Calculated properties

Q: What does r2SCAN+D3(BJ) give for Ta2WZrSe8 [P-6m2, No. 187]?
A: The mass density is 7.782 g/cm³, the avg. NN distance r_NN is 2.603 Å, the unit cell dimension a is 3.468 Å, the c is 26.00 Å and the average distance from the Zr site to its 6 nearest neighbors is 2.650 Å.

Task: estimate the hybrid DFT (HSE06) result for AgAl3P2Se2 [P-4m2, No. 115].
Answer: mass density 3.762 g/cm³, avg. NN distance r_NN 2.417 Å, unit cell dimension a 3.899 Å, c 11.87 Å and average distance from the P site to its 4 nearest neighbors 2.374 Å

Task: estimate the DFT-PBEsol result for Zn6Se4TeS [C222, No. 21].
Answer: cell volume per atom 22.7 Å³ per atom

Task: estimate the PET-OMat-S (machine-learned potential) result for Nb2Ru5Ir [Pmmm, No. 47].
Answer: K_0 259 GPa

Task: estimate the DFT-PBEsol result for Mo2Co4PtGeSi4 [I4mm].
Answer: DOS within ~0.4 eV of E_F 0.840 states/eV per atom, spin polarization near E_F -3.15 % and largest local spin magnetic moment μ_spin 0.556 μ_B

Q: What does r2SCAN+D3(BJ) give for In5Ga3Te4Se4 [P3m1] (-1.5% biaxial strain in the (0001) plane, other dimensions held)?
A: The strain energy is 4.084 meV atom⁻¹ and the average of the two in-plane principal stresses (tension taken as positive) is -1.396 GPa.

Task: estimate the PET-MAD-S 1.6 (machine-learned potential) result for LiLuCl4 [I4_1/a, No. 88].
Answer: G_H 10.83 GPa, polycrystalline Young's modulus (Hill) 29.93 GPa, elastic stiffness constant C11 69.83 GPa, elastic stiffness constant C12 25.06 GPa, elastic stiffness constant C13 28.37 GPa and elastic stiffness constant C33 77.60 GPa

Task: estimate the DFT-PBEsol result for Mn2NiIn3 [P4/mmm, No. 123] ((110) biaxial strain, ε = +1%).
Answer: (110) out-of-plane strain -0.796 %

Task: estimate the PET-OMat-S (machine-learned potential) result for Ti3NbB4 [R-3m].
Answer: elastic stiffness constant C44 113.8 GPa, Voigt-Reuss-Hill Poisson ratio ν_VRH 0.368, v_L (polycrystal) 7.171 km s⁻¹, polycrystalline transverse sound velocity 3.274 km s⁻¹ and Debye temperature from elastic wave velocities 482.1 K

Q: What does DFT-PBEsol give for zircon-type lutetium orthovanadate ((001) biaxial strain, ε = +3%)?
A: The cell volume per atom is 13.3 Å³ per atom.
In experiments on unstrained LuVO4 (I41/amd), the volume is 12.80 Å³/atom (298 K, diffraction).

Q: What does GFN1-xTB (tight binding) give for ZrRu7 [Fm-3m]?
A: The K_0 is 164 GPa.

Task: estimate the PBEsol+SOC result for Hf2FeIn [P4/mmm, No. 123].
Answer: DOS within ~0.2 eV of E_F 0.747 states/eV per atom, largest local spin magnetic moment μ_spin 0.938 μ_B and max. abs. orbital moment on a single atom 0.031 μ_B

Task: estimate the PBEsol0 result for cubic barium titanate [Pm-3m, No. 221].
Answer: calculated smallest direct gap 3.947 eV
Experiment gives it a band gap of 3.41 eV (thermal gap from high-temperature equilibrium conductivity (above 600 C), conductivity minimum vs PO2).

Task: estimate the DFT-PBEsol result for Sc5Co4Ga [P4/mmm, No. 123] (+2.4% uniaxial deformation along [100]).
Answer: net magnetic moment μ 0.04 μB/atom

Q: What does WC give for manganese aluminum [P4/mmm, No. 123] (-1.5% uniaxial deformation along [110])?
A: The net magnetic moment μ is 1.12 μB/atom.

Task: estimate the BLYP result for Sc6In2ON [P4/mmm, No. 123].
Answer: lowest optical phonon frequency at Γ (imaginary shown as negative) 101.6 cm⁻¹

Task: estimate the HSE06+D3(BJ) result for C36H22Br3N10 [P-1, No. 2] (pressure: 0.5 GPa) (remark: doubtful: the run may have ended in a false, metastable or unconverged electronic or spin state).
Answer: largest local spin magnetic moment μ_spin 0.000 μ_B

Task: estimate the DFT (r2SCAN) result for GaAl5P4As2 [Cm, No. 8] (remark: doubtful).
Answer: electron effective mass m* 0.42 m_0

Q: What does DFT (r2SCAN) give for Sc2Co3Fe [P63/mmc]?
A: The DOS within ~0.4 eV of E_F is 0.792 states/eV per atom, the spin polarization near E_F is -45.13 % and the largest local spin magnetic moment μ_spin is 2.751 μ_B.

Task: estimate the hybrid DFT (HSE06) result for In3Al2P3As2 [R3m, No. 160].
Answer: calculated smallest direct gap 1.457 eV

Q: What does PBEsol+DMFT give for MgMnRu4Ga2 [P4/mmm] (at 7.5 GPa)?
A: The highest long-lived on-site d-electron moment in the paramagnetic (PM) phase is 2.688 μ_B and the maximum instantaneous local moment of a d shell is 3.044 μ_B.

Task: estimate the r2SCAN+rVV10 result for alpha-lead(II) oxide ([100]–[001] shear strain: +2.25%).
Answer: hole conductivity effective mass (directional harmonic mean) 2.671 m_0, strain energy 0.670 meV atom⁻¹ and shear stress component 0.481 GPa

Task: estimate the SCAN+rVV10 result for YFe2C6 [P-31m, No. 162] (remark: doubtful: the cell's symmetry or starting geometry may have kept it from a lower structure).
Answer: DOS within ~0.2 eV of E_F 0.433 states/eV per atom

Q: What does PET-MAD-S 1.6 (machine-learned potential) give for BaPbBi2 [Cmcm, No. 63]?
A: The K_0 is 32 GPa.